First-principles data

SnBr2 in P-3m1 by rev-vdW-DF2 -> shear modulus (VRH average) 7.48 GPa, E$_{VRH}$ 19.39 GPa, elastic stiffness constant C$_{11}$ 31.93 GPa, elastic stiffness constant C$_{12}$ 10.87 GPa, elastic stiffness constant C$_{13}$ 10.73 GPa
tetragonal BaFe$_{2}$ZrO$_{6}$ in No. 123 by PET-OMat-S (machine-learned potential) -> shear modulus (VRH average) 56.01 GPa, E$_{VRH}$ 149.1 GPa, elastic stiffness constant C$_{11}$ 244.5 GPa, elastic stiffness constant C$_{12}$ 123.7 GPa, elastic stiffness constant C$_{13}$ 82.10 GPa, elastic stiffness constant C$_{33}$ 259.2 GPa
rhombohedral SrHfP$_{2}$ in No. 166 by SevenNet-l3i5 (machine-learned potential) -> shear modulus (VRH average) 43.10 GPa, E$_{VRH}$ 110.1 GPa, elastic stiffness constant C$_{11}$ 138.8 GPa, elastic stiffness constant C$_{12}$ 48.68 GPa, elastic stiffness constant C$_{13}$ 60.13 GPa, elastic stiffness constant C$_{33}$ 124.8 GPa
fcc copper by CHGNet 0.3.0 (machine-learned potential) -> shear modulus (VRH average) 31.09 GPa, E$_{VRH}$ 87.95 GPa, elastic stiffness constant C$_{11}$ 188.7 GPa, elastic stiffness constant C$_{12}$ 161.8 GPa, elastic stiffness constant C$_{44}$ 53.99 GPa, Hill-averaged Poisson ratio 0.414; vs experimental value: shear modulus = 44 GPa (approximate), Young's modulus = 117 GPa (fcc), C11 = 168 GPa (single crystal, 300 K), C12 = 121.4 GPa (single crystal, 300 K), C44 = 75.3 GPa (fcc), Poisson's ratio = 0.343 (annealed)
SiGe in P-3m1 by PET-MAD-S 1.6 (machine-learned potential) -> shear modulus (VRH average) 49.93 GPa, E$_{VRH}$ 123.2 GPa, elastic stiffness constant C$_{11}$ 148.6 GPa, elastic stiffness constant C$_{12}$ 49.79 GPa, elastic stiffness constant C$_{13}$ 30.29 GPa, elastic stiffness constant C$_{33}$ 174.6 GPa
rhombohedral ordered ZnGa$_{1.5}$Al$_{0.5}$O$_{4}$ in No. 166 by MACE-MPA-0 (machine-learned potential) -> shear modulus (VRH average) 77.03 GPa, E$_{VRH}$ 200.7 GPa, elastic stiffness constant C$_{11}$ 293.1 GPa, elastic stiffness constant C$_{12}$ 121.1 GPa, elastic stiffness constant C$_{13}$ 98.88 GPa, elastic stiffness constant C$_{33}$ 303.7 GPa
orthorhombic ordered Ta$_{1.5}$Nb$_{1.5}$Sn in No. 25 by MACE-MPA-0 (machine-learned potential) -> shear modulus (VRH average) 64.85 GPa, E$_{VRH}$ 171.2 GPa
trigonal InBSb$_{2}$ in No. 156 by PET-OMat-S (machine-learned potential) -> shear modulus (VRH average) 15.69 GPa, E$_{VRH}$ 42.48 GPa, elastic stiffness constant C$_{11}$ 61.20 GPa, elastic stiffness constant C$_{12}$ 28.74 GPa, elastic stiffness constant C$_{13}$ 50.94 GPa, elastic stiffness constant C$_{33}$ 92.53 GPa
monoclinic YLuSi$_{2}$O$_{7}$ in No. 12 by MACE-MPA-0 (machine-learned potential) -> shear modulus (VRH average) 63.52 GPa, E$_{VRH}$ 165.8 GPa
cubic LiCaCuAl in No. 216 by SevenNet-l3i5 (machine-learned potential) -> shear modulus (VRH average) 16.98 GPa, E$_{VRH}$ 45.63 GPa, elastic stiffness constant C$_{11}$ 61.69 GPa, elastic stiffness constant C$_{12}$ 42.22 GPa, elastic stiffness constant C$_{44}$ 24.63 GPa, Hill-averaged Poisson ratio 0.344
cristobalite-like boron orthophosphate by GGA-PBE -> shear modulus (VRH average) 60.85 GPa, E$_{VRH}$ 135.3 GPa, elastic stiffness constant C$_{11}$ 147.9 GPa, elastic stiffness constant C$_{12}$ -37.24 GPa, elastic stiffness constant C$_{13}$ 43.79 GPa
face-centered cubic ruthenium metal by PET-MAD-S 1.6 (machine-learned potential) -> shear modulus (VRH average) 152.9 GPa, E$_{VRH}$ 382.2 GPa, elastic stiffness constant C$_{11}$ 381.2 GPa, elastic stiffness constant C$_{12}$ 191.8 GPa, elastic stiffness constant C$_{44}$ 210.7 GPa, Hill-averaged Poisson ratio 0.250; vs experimental value: Ru (P63/mmc): Young's modulus = 414 GPa (static); Ru (hcp, P63/mmc): Poisson's ratio = 0.25 (298 K, annealed); Ru (hexagonal, P63/mmc): shear modulus = 170 GPa (293 K)
In2GaAlO6 in P-6m2 by GGA-PBEsol -> shear modulus (VRH average) 83.27 GPa, E$_{VRH}$ 218.2 GPa, elastic stiffness constant C$_{11}$ 289.3 GPa, elastic stiffness constant C$_{12}$ 152.4 GPa, elastic stiffness constant C$_{13}$ 135.9 GPa
tetragonal Ba$_{2}$FeTaO$_{6}$ (barium iron tantalate) in No. 123 by PET-OMat-S (machine-learned potential) (remark: not the ground state) -> shear modulus (VRH average) 91.61 GPa, E$_{VRH}$ 226.3 GPa, elastic stiffness constant C$_{11}$ 291.1 GPa, elastic stiffness constant C$_{12}$ 91.13 GPa, elastic stiffness constant C$_{13}$ 86.90 GPa, elastic stiffness constant C$_{33}$ 194.1 GPa
Al2PAs in R3m by PET-MAD-S 1.6 (machine-learned potential) -> shear modulus (VRH average) 43.33 GPa, E$_{VRH}$ 108.5 GPa, elastic stiffness constant C$_{11}$ 139.0 GPa, elastic stiffness constant C$_{12}$ 44.16 GPa, elastic stiffness constant C$_{13}$ 34.96 GPa, elastic stiffness constant C$_{33}$ 149.5 GPa
cubic HfCo$_{2}$ in No. 227 by PET-OMat-S (machine-learned potential) -> shear modulus (VRH average) 72.07 GPa, E$_{VRH}$ 189.3 GPa, elastic stiffness constant C$_{11}$ 251.1 GPa, elastic stiffness constant C$_{12}$ 128.1 GPa, elastic stiffness constant C$_{44}$ 80.10 GPa, Hill-averaged Poisson ratio 0.313; vs experimental value: C11 = 256 GPa
cubic tin monotelluride by GGA-PBE -> shear modulus (VRH average) 27.39 GPa, E$_{VRH}$ 67.15 GPa, elastic stiffness constant C$_{11}$ 116.1 GPa, elastic stiffness constant C$_{12}$ 3.16 GPa, elastic stiffness constant C$_{44}$ 16.10 GPa, Hill-averaged Poisson ratio 0.226; vs experimental value: shear modulus = 20.8 GPa (isotropic average of measured elastic constants), Young's modulus = 51.2 GPa (ultrasonic pulse echo), C11 = 109.3 GPa (298 K), C12 = 7.5 GPa (298 K), C44 = 11.72 GPa (298 K), Poisson's ratio = 0.3 (ultrasonic pulse echo)
Zr3GeO8 in Cmmm by r²SCAN -> shear modulus (VRH average) 107.5 GPa, E$_{VRH}$ 277.9 GPa, Hill-averaged Poisson ratio 0.293, polycrystalline longitudinal elastic wave velocity v$_{l}$ 8.184 km/s, transverse sound velocity v$_{t}$ of the polycrystalline aggregate 4.429 km/s
NbMoGa10 in R-3 by SevenNet-0 (machine-learned potential) -> shear modulus (VRH average) 11.09 GPa, E$_{VRH}$ 31.89 GPa, elastic stiffness constant C$_{11}$ 91.88 GPa, elastic stiffness constant C$_{12}$ 75.16 GPa, elastic stiffness constant C$_{13}$ 102.8 GPa, elastic stiffness constant C$_{33}$ 155.3 GPa
trigonal SnSSe in No. 156, on the lattice of ZrSSe by PBE+D3(BJ) -> shear modulus (VRH average) 24.24 GPa, E$_{VRH}$ 61.39 GPa, elastic stiffness constant C$_{11}$ 129.9 GPa, elastic stiffness constant C$_{12}$ 37.96 GPa, elastic stiffness constant C$_{13}$ 20.26 GPa
Pb2RuSnO6 in C2/m by MACE-MPA-0 (machine-learned potential) -> shear modulus (VRH average) 49.38 GPa, E$_{VRH}$ 132.1 GPa, Hill-averaged Poisson ratio 0.338, polycrystalline longitudinal elastic wave velocity v$_{l}$ 4.721 km/s, transverse sound velocity v$_{t}$ of the polycrystalline aggregate 2.336 km/s, Debye temperature derived from elastic moduli 328.7 K
hexagonal KSnPBr$_{2}$ in No. 187 by PET-MAD-S 1.6 (machine-learned potential) -> shear modulus (VRH average) 13.99 GPa, E$_{VRH}$ 36.09 GPa, elastic stiffness constant C$_{11}$ 45.82 GPa, elastic stiffness constant C$_{12}$ 26.27 GPa, elastic stiffness constant C$_{13}$ 11.51 GPa, elastic stiffness constant C$_{33}$ 67.83 GPa
MgHg2SeTe2 in P3m1 by r²SCAN -> shear modulus (VRH average) 13.20 GPa, E$_{VRH}$ 35.82 GPa, elastic stiffness constant C$_{11}$ 63.43 GPa, elastic stiffness constant C$_{12}$ 33.64 GPa, elastic stiffness constant C$_{13}$ 28.39 GPa, elastic stiffness constant C$_{33}$ 67.61 GPa
rock-salt scandium mononitride in No. 225 by GGA-PBE -> shear modulus (VRH average) 155.0 GPa, E$_{VRH}$ 369.1 GPa, elastic stiffness constant C$_{11}$ 386.7 GPa, elastic stiffness constant C$_{12}$ 104.9 GPa, elastic stiffness constant C$_{44}$ 165.2 GPa, Hill-averaged Poisson ratio 0.191